cadmium diarsenide in I4122, -0.8% uniaxial deformation along [110]
functional: HSE06
calculated direct band gap: 1.480 eV

vanadium nitride in P-62m
functional: SevenNet-0 (machine-learned potential)
remark: without LO-TO splitting
highest Γ-point phonon frequency: 570 cm-1

SrCd5O6 in C2/m
functional: MACE-MPA-0+D3(BJ) (machine-learned potential)
formation energy: -1.5 eV per atom

AgCu2InS4 in I-42m, at the lattice parameters of AgCu2GaS4
functional: PBEsol
D(E) averaged from about 0.2 eV below to about 0.2 eV above E_F: 0.585 states/eV per atom

LaAuPb in P63mc
functional: HSE06
formation energy: -0.8 eV per atom

TiRuNiAl in F-43m, at the lattice parameters of TiFeNiAl
functional: PBEsol
lowest optical phonon frequency at Γ (imaginary shown as negative): 230.5 cm-1

magnesium boron nitride in P4/mmm, +1.2% uniaxial deformation along [001]
functional: LDA
calculated electronic band gap: 0.4 eV

YLuO3 in Pnma, +4.5% biaxial strain in the (001) plane
functional: r2SCAN
lowest optical phonon frequency at Γ (imaginary shown as negative): 66.46 cm-1
mean electronic dielectric constant ε_∞: 4.123
long-wavelength index of refraction (isotropic average): 2.031

V5Pt in Cmmm
functional: HSE06
remark: without LO-TO splitting
highest Γ-point phonon frequency: 313 cm-1

K2PtP2 in Cmcm
functional: r2SCAN
V/N: 26 A^3/atom

SnPtO4 in I41md
functional: MACE-MPA-0 (machine-learned potential)
compression modulus: 175 GPa

ordered Ru5Si0.5Ge0.5 in C2/m
functional: LDA
remark: doubtful: it includes the strain energy of another functional's geometry
mixing energy relative to Ru5Si and Ru5Ge in the Cmmm structure: 1.352 meV/atom

PdCuAl2 in P4/mmm, at the lattice parameters of PdCuZn2
functional: rev-vdW-DF2
D(E) averaged from about 0.2 eV below to about 0.2 eV above E_F: 0.246 states/eV per atom
Fermi velocity averaged over the Fermi surface: 10.43 10⁵ m/s

CsYSe2 in R3m
functional: LDA
m_e*: 0.53 mₑ

MgAg2Cu in I4/mmm, -2.4% biaxial strain in the (110) plane
functional: PET-OMAD-S (machine-learned potential)
lowest optical phonon frequency at Γ (imaginary shown as negative): 96.20 cm-1

LaFe2P2 in I4/mmm, at 6 gigapascals
functional: HSE06
lowest optical phonon frequency at Γ (imaginary shown as negative): 157.9 cm-1

CdHg3S3Te in R3m
functional: r2SCAN
V/N: 28 A^3/atom

TaNO in I41md
functional: r²SCAN+rVV10
calculated direct band gap: 2.331 eV
measured: TaNO (C2/m): smallest direct gap 2.59 eV (powder, optical)

Zr2TiIr2In3 in Amm2
functional: BLYP
remark: doubtful: it includes the strain energy of another functional's geometry
formation energy: -0.5 eV per atom

ordered Zn0.5Cd0.5O in P4/mmm
functional: PBEsol
D(E) averaged from about 0.2 eV below to about 0.2 eV above E_F: 0.121 states/eV per atom

SnAgIn in P4/nmm
functional: r²SCAN+SOC
formation energy: 0.1 eV per atom

In3IrAu2 in P4/mmm
functional: HSE06
calculated electronic band gap: 0.0 eV

LaAgTe2 in P212121
functional: r2SCAN
formation energy: -1.2 eV per atom

ordered Ga0.5Al0.5As in R3m
functional: r2SCAN
remark: without LO-TO splitting
highest Γ-point phonon frequency: 379 cm-1